With DFT (r2SCAN), we obtain for a Br_S center in potassium lithium sulfide (KLiS) in P63/mmc (1/8 substitution) an a-axis lattice constant of 4.216 Å, a c-axis length of 9.433 Å, an average bond length at the dopant site (3 nearest neighbors) of 2.685 Å and a change in cell volume per atom of 6.470 %.

Calculations on a W_Al center (6-fold site) in δ-Pd2Al3 (1/18 substitution) with DFT (r2SCAN) yield a ΔE_sub of 4.47 eV.

With DFT (LDA), we obtain for a neutral Te_Se center in Ag2CdSiSeTe3 in Cm (relative to the pure elements, supercell of 32 atoms) (remark: doubtful: it includes the strain energy of another functional's geometry) an E_form of 0.17 eV.

With DD-PBE0, we obtain for N substituting for O (site 1 of 24) in K4H4Se2Mo5O23 in C2 (1 in 46) a calculated largest spacing between adjacent energy levels near the Fermi level of 5.360 eV, a calculated E_LUMO − E_HOMO of 5.360 eV, a net spin magnetization integrated over the cell of 1 μ_B and a largest atomic spin magnetic moment of 0.323 μ_B.

With DFT (LDA), we obtain for Al2PAs in I-42d a directionally averaged hole effective mass (harmonic mean) of 0.284 m₀.

Calculations on a Se_Sb center (site 1 of 2) in In2AsSb in P1 (1/8 substitution) with DFT (LDA) (remark: doubtful: it includes the strain energy of another functional's geometry) yield a ΔE_sub of -0.40 eV.

With BEEF-vdW, we obtain for a neutral O interstitial in FeCo3 in I4/mmm (32-atom cell) a density of states within about 0.4 eV of the Fermi energy of 1.030 states/eV per atom, a spin polarization near the Fermi level of -47.47 % and a largest atomic spin magnetic moment of 2.595 μ_B.

With DFT-PBEsol, we obtain for YLuCl3F3 in Fmm2 a m_e* of 0.77 m₀.

Calculations on a neutral v_Zn center (site 2 of 3) in magnesium cadmium zinc oxide (Mg3Cd2Zn3O8) in Cm (relative to the pure elements, supercell of 32 atoms) with PET-OMat-S (machine-learned potential) yield an E_form of 5.20 eV.

Calculations on silver cadmium gallium sulfide (AgCd2GaS4) in I-42m with HSE12 yield a calculated direct gap E_g,dir of 2.436 eV. When AgCd2GaS4 (Pmn21) is measured, the band gap is 2.28 eV (single crystal, 297 K, optical absorption edge).

Calculations on a neutral v_Al center (site 2 of 3) in intermetallic TiCu2Al in P4mm (48-atom supercell) with DFT (r2SCAN) yield a density of states within about 0.4 eV of the Fermi energy of 0.441 states/eV per atom.

With DFT (r2SCAN), we obtain for the (1 0 0) face of magnesium lead sulfide (MgPb6S7) in C2/m (film thickness 12.9 Å) an electron affinity (EA) of 3.07 eV.

With DFT (r2SCAN), we obtain for a neutral v_Si center (site 3 of 5) in Sn5Ge2Si5 in P3m1 (36-atom supercell) an average nearest-neighbor outward relaxation at the defect site of -0.403 Å and a maximum change in position of a host atom of 0.469 Å.

With DFT (LDA), we obtain for a neutral Cd_Zn center (site 1 of 5) in Cd2Zn5S6Se in R3m (relative to the pure elements, supercell of 42 atoms) (remark: doubtful: it includes the strain energy of another functional's geometry) an E_form of 0.12 eV.

With vdW-DF-cx, we obtain for copper chloride (CuCl4) in C2/m a net magnetic moment μ of 0.00 μB/atom.

Calculations on the (110) surface of KLiZnTe2 in C2/m (8.3 Å film) with DFT-PBEsol yield an electron affinity (EA) of 2.58 eV.

Calculations on Ba4TeSe3 in Im-3m with PET-OMAD-S (machine-learned potential) yield an elastic Debye temperature θ_D of 190.3 K.

Calculations on a Se_At center in Fr2LiYAt6 in Fm-3m (1/24 substitution) with DFT-PBEsol yield a calculated largest spacing between adjacent energy levels near the Fermi level of 2.430 eV and a calculated E_LUMO − E_HOMO of 0.000 eV.

Calculations on a Pb_Nb center in beta-Nb2C (1/18 substitution) with hybrid DFT (HSE06) yield a ΔE_sub of 4.76 eV.

Calculations on intermetallic CaMgAg2Au3 in C2 with BEEF-vdW yield a cell volume per atom of 20.9 Å³ per atom.

Calculations on a neutral Pt_Pd center in platinum palladium fluoride (PtPdF5) in C2/c (relative to the pure elements, supercell of 28 atoms) with DFT (r2SCAN) yield an E_form of 0.61 eV.

Calculations on intermetallic ZrTiFe2 in P4/mmm with DFT (r2SCAN) yield an a-axis lattice constant of 3.048 Å, a c-axis length of 6.118 Å, a theoretical density of 7.325 g cm⁻³, an avg. NN distance r_NN of 2.615 Å and a separation of the closest pair of atoms of 2.586 Å.

Calculations on the (100) surface of BaZnO2 in Pna21 (6.3 Å film) with DFT (r2SCAN) yield a VBM depth below vacuum of 3.33 eV.

With optB88-vdW, we obtain for the (010) surface of RbGeF2Cl in P21/m (12.0 Å film) a VBM depth below vacuum of 6.04 eV.